DFT results

Within rVV10, CH3Br (P21/c) (remark: doubtful) is found to have a lattice parameter a of 4.096 angstrom. Within HSE06 hybrid DFT, O8 Ti1 Zr3 (No. 121) (+1.6% (001) biaxial strain) is found to have a lattice parameter a of 5.107 angstrom, a lattice constant c of 10.33 angstrom, a mass per unit volume of 5.541 g/cm3, a mean NN distance of 1.989 angstrom, a shortest Ti–X distance (X in the first shell) of 1.852 angstrom and a maximum first-shell Ti–neighbour separation r$_{max}$ of 1.852 angstrom. antipolar orthorhombic ZrO$_{2}$ (+0.8% (001) biaxial strain) was studied in r2SCAN meta-GGA, where its lattice parameter a equals 5.142 angstrom, its lattice parameter b equals 10.18 angstrom, its lattice constant c equals 5.243 angstrom, its mass per unit volume equals 5.964 g/cm3, its mean NN distance equals 2.096 angstrom and its shortest O–X distance (X in the first shell) equals 2.062 angstrom. In experiments on ZrO2 (Pbca), a = 10.086, b = 5.261, c = 5.091 Å (powder, time-of-flight neutron diffraction, on the paper's own axes). In experiments on unstrained ZrO2 (phase not stated), the density is 5.8 g/cm³ (engineering ceramic). Within r2SCAN meta-GGA, Ba2SbTaO6 (R-3) (at 6 GPa) is found to have a lattice parameter a of 5.962 angstrom, a lattice constant c of 14.37 angstrom, a mass per unit volume of 7.584 g/cm3 and a mean NN distance of 2.154 angstrom. Within r2SCAN meta-GGA, In4Al3P4Sb3 (R3m) is found to have a lattice parameter a of 4.249 angstrom, a lattice constant c of 73.02 angstrom, a mass per unit volume of 4.491 g/cm3 and a mean NN distance of 2.524 angstrom. Na2CuSbS4 (Amm2) (-3% biaxial strain in the (001) plane) was studied in r2SCAN meta-GGA, where its lattice parameter a equals 4.126 angstrom, its lattice parameter b equals 7.544 angstrom, its lattice constant c equals 12.64 angstrom, its mass per unit volume equals 3.034 g/cm3, its mean NN distance equals 2.417 angstrom and its shortest Cu–X distance (X in the first shell) equals 2.250 angstrom. Within HSE06 hybrid DFT, Cs1 Te4 Tl1 Y2 (No. 187) (-1.2% (0001) biaxial strain) is found to have a lattice parameter a of 4.424 angstrom, a lattice constant c of 17.25 angstrom, a mass per unit volume of 5.825 g/cm3, a mean NN distance of 3.223 angstrom, a shortest Tl–X distance (X in the first shell) of 3.489 angstrom and a maximum first-shell Tl–neighbour separation r$_{max}$ of 3.489 angstrom. Al1 Fe1 Ge1 (No. 129) was studied in r2SCAN meta-GGA, where its lattice parameter a equals 3.941 angstrom, its lattice constant c equals 5.443 angstrom, its mass per unit volume equals 6.107 g/cm3, its mean NN distance equals 2.438 angstrom and its closest interatomic contact involving iron equals 2.424 angstrom. Within r2SCAN+D3(BJ), LaF2I (R-3m) (+3% biaxial strain in the (0001) plane) is found to have a lattice parameter a of 4.334 angstrom, a lattice constant c of 34.02 angstrom, a mass per unit volume of 5.470 g/cm3, a mean NN distance of 2.644 angstrom, a shortest La–X distance (X in the first shell) of 2.368 angstrom and a maximum first-shell La–neighbour separation r$_{max}$ of 2.731 angstrom. Co1 Ni5 Pd3 Pt1 (No. 6) (-1.5% (001) biaxial strain) was studied in DFT (PBEsol), where its lattice parameter a equals 6.244 angstrom, its lattice parameter b equals 2.589 angstrom, its lattice constant c equals 7.689 angstrom, its mass per unit volume equals 11.94 g/cm3, its mean NN distance equals 2.500 angstrom and its shortest Ni–X distance (X in the first shell) equals 2.460 angstrom. Within r2SCAN+rVV10, Si5H10N2Te2 (C2/c) (at 6 GPa) is found to have a lattice parameter a of 10.90 angstrom, a lattice parameter b of 9.591 angstrom, a lattice constant c of 8.634 angstrom, a mass per unit volume of 3.201 g/cm3, a mean NN distance of 1.605 angstrom and an average of the 2 shortest interatomic distances from the Si site of 1.473 angstrom. Within r2SCAN meta-GGA, Ir1 Mo1 Ni1 (No. 11) (-0.5% (001) biaxial strain) is found to have a lattice parameter a of 4.588 angstrom, a lattice parameter b of 4.290 angstrom, a lattice constant c of 4.657 angstrom, a mass per unit volume of 14.41 g/cm3, a mean NN distance of 2.585 angstrom and a shortest Ni–X distance (X in the first shell) of 2.575 angstrom. Within HSE06 hybrid DFT, Cs1 Na2 Sb1 Se4 (No. 121) is found to have a lattice parameter a of 7.688 angstrom, a lattice constant c of 9.300 angstrom, a mass per unit volume of 3.725 g/cm3, a mean NN distance of 2.745 angstrom, a shortest Se–X distance (X in the first shell) of 2.477 angstrom and a maximum first-shell Se–neighbour separation r$_{max}$ of 2.477 angstrom. Ga1 Mn2 O6 V1 (No. 146) (+1.6% (0001) biaxial strain) was studied in r2SCAN meta-GGA, where its lattice parameter a equals 5.142 angstrom, its lattice constant c equals 13.48 angstrom, its mass per unit volume equals 5.270 g/cm3, its mean NN distance equals 1.940 angstrom, its shortest O–X distance (X in the first shell) equals 1.900 angstrom and its maximum first-shell O–neighbour separation r$_{max}$ equals 2.155 angstrom. Within HSE06 hybrid DFT, Cd1 Cu2 S3 Si1 Te1 (No. 8) is found to have a lattice parameter a of 8.047 angstrom, a lattice parameter b of 7.946 angstrom, a lattice constant c of 6.615 angstrom, a mass per unit volume of 4.752 g/cm3, a mean NN distance of 2.290 angstrom and a lattice angle β of the conventional cell of 125.7 degrees. Cu2 Ta3 (No. 139) was studied in r2SCAN meta-GGA, where its lattice parameter a equals 3.259 angstrom, its lattice constant c equals 14.65 angstrom, its mass per unit volume equals 14.29 g/cm3 and its mean NN distance equals 2.677 angstrom. Within DFT (PBEsol), Hg3 Mn1 Se4 (No. 215) is found to have a lattice parameter a of 6.043 angstrom, a mass per unit volume of 7.318 g/cm3, a mean NN distance of 2.555 angstrom, a shortest Mn–X distance (X in the first shell) of 2.492 angstrom and a maximum first-shell Mn–neighbour separation r$_{max}$ of 2.492 angstrom. Au1 In1 Pd4 (No. 12) was studied in r2SCAN meta-GGA, where its lattice parameter a equals 8.931 angstrom, its lattice parameter b equals 3.950 angstrom, its lattice constant c equals 5.773 angstrom, its mass per unit volume equals 12.67 g/cm3, its mean NN distance equals 2.816 angstrom and its lattice angle β of the conventional cell equals 108.4 degrees. Ta8Co (I4/mmm) was studied in r2SCAN meta-GGA, where its lattice parameter a equals 9.632 angstrom, its lattice constant c equals 3.319 angstrom, its mass per unit volume equals 16.25 g/cm3, its mean NN distance equals 2.775 angstrom, its shortest Co–X distance (X in the first shell) equals 2.756 angstrom and its maximum first-shell Co–neighbour separation r$_{max}$ equals 2.756 angstrom. Within HSE06 hybrid DFT, KAg3ZrSe2S2 (Cmm2) is found to have a lattice parameter a of 8.691 angstrom, a lattice parameter b of 9.396 angstrom, a lattice constant c of 6.373 angstrom, a mass per unit volume of 4.314 g/cm3, a mean NN distance of 2.577 angstrom and a shortest Se–X distance (X in the first shell) of 2.538 angstrom. Within r2SCAN meta-GGA, In1 Pd3 (No. 221) (under uniaxial strain of +0.8% in the [111] direction) is found to have a lattice parameter a of 4.010 angstrom, a mass per unit volume of 11.18 g/cm3, a mean NN distance of 2.826 angstrom, a shortest In–X distance (X in the first shell) of 2.826 angstrom, a maximum first-shell In–neighbour separation r$_{max}$ of 2.845 angstrom and a ⟨ε$_{⊥}$⟩ of -0.247 %. Within r2SCAN+D3(BJ), C$_{4}$H$_{6}$N$_{4}$O$_{3}$S$_{2}$ (No. 2) (-0.5% (100) biaxial strain) is found to have a lattice parameter a of 5.265 angstrom, a lattice parameter b of 8.771 angstrom, a lattice constant c of 9.187 angstrom, a mass per unit volume of 1.863 g/cm3, a mean NN distance of 1.223 angstrom and a shortest H–X distance (X in the first shell) of 1.021 angstrom. Measurements on C4H6N4O3S2 (P-1) find a = 5.318, b = 9.065, c = 9.43 Å (single crystal, single-crystal X-ray diffraction, on the paper's own axes). Li10 O9 Zn4 (No. 137) (+0.5% (001) biaxial strain) was studied in HSE06 hybrid DFT, where its lattice parameter a equals 9.734 angstrom, its lattice constant c equals 4.606 angstrom, its mass per unit volume equals 3.614 g/cm3, its mean NN distance equals 1.925 angstrom, its shortest Zn–X distance (X in the first shell) equals 1.978 angstrom and its maximum first-shell Zn–neighbour separation r$_{max}$ equals 2.005 angstrom. Cu2 S4 Sn1 Zn1 (No. 42) was studied in r2SCAN meta-GGA, where its lattice parameter a equals 7.642 angstrom, its lattice parameter b equals 7.642 angstrom, its lattice constant c equals 10.85 angstrom, its mass per unit volume equals 4.605 g/cm3 and its mean NN distance equals 2.320 angstrom. Experimentally, Cu2 S4 Sn1 Zn1 (tetragonal, I-4) has a density of 4.49 g/cm³ (directly measured density).